Pd2GeAs (space group #26) by r2SCAN meta-GGA → ρλ product along the least favorable axis 15.6 ×10⁻¹⁶ Ω m²
InPS4 (space group #12) by r2SCAN+rVV10 → cell volume per atom 22.8 Å3/atom; vs experimental value: InPS4 (I-4): volume 23.87 Å³/atom (diffraction)
YFeAl (space group #74) by r2SCAN meta-GGA → cell volume per atom 18.7 Å3/atom
Ba2FeO3F (space group P4/nmm) by r2SCAN+U → shear modulus 42.9 GPa, modulus of elasticity in tension 112 GPa, Poisson coefficient 0.30, ρ_calc 5.93 g/cm^3, bulk modulus (K) 92.6 GPa, universal anisotropy factor AU 0.61
LiYb2Fe2N3 (space group #15) by r2SCAN meta-GGA → modulus of the Fe atomic spin moment with SO coupling 2.22 Bohr magnetons
Sc2Sn3 (space group Fdd2) by r2SCAN meta-GGA → C44 18.5 GPa, C55 39.7 GPa, C66 16.7 GPa
Cs2VH4F10 (space group P21/c) by r2SCAN+U → number of electrons in occupied 2p states per F atom 5.6, centre of gravity of the occupied F 2p states with respect to the top of the valence band -3.88 eV
CsLiN2H4S2O6 (space group #2) by r2SCAN meta-GGA → number of electrons in occupied 5p states per Cs atom 6.0, centre of gravity of the occupied Cs 5p states with respect to the top of the valence band -5.64 eV, number of electrons in occupied 2p states per N atom 4.3, centre of gravity of the occupied N 2p states with respect to the top of the valence band -4.11 eV, number of electrons in occupied 1s states per H atom 0.5, centre of gravity of the occupied H 1s states with respect to the top of the valence band -6.73 eV
SrMgGaSn2 (space group #119) by r2SCAN meta-GGA → formation energy per atom -0.38 eV/atom
NaFeHfS3 (space group P-1) by r2SCAN meta-GGA → electron density-of-states effective mass 2.1 m_e, effective density of states in the conduction band at 300 K 7.9e+19 cm⁻³, energy distance to the next-lowest conduction band with the same spin orientation 0.16 eV, mh* 2.9 m_e, DOS effective mass m*_DOS (holes) 4.7 m_e, effective density of states for holes at T = 300 K 2.6e+20 cm⁻³
CuMgPtO4 (space group #74) by r2SCAN shifted to the HSE06 gap → energy at which direct absorption first reaches 1 per micrometre 3.27 eV, calculated offset of the absorption onset above the band gap 0.11 eV, energy at which direct absorption first reaches 10 per micrometre 3.40 eV, direct contribution to the absorption coefficient at 589 nm 0.00 per μm, ideal solar cell efficiency for a 0.5 μm thick absorber with direct absorption only 2.4 %
LaMgZnGa2 (space group #119) by r2SCAN meta-GGA → magnitude of the Mg quadrupole coupling constant 5.60 MHz, frequency of the uppermost Mg NQR line 1.68 MHz, main component Vzz of the EFG tensor at Zn -2.04 ×10²¹ V/m², (Vxx − Vyy)/Vzz at the Zn site 0.00, magnitude of the Zn quadrupole coupling constant 6.03 MHz, frequency of the uppermost Zn NQR line 1.81 MHz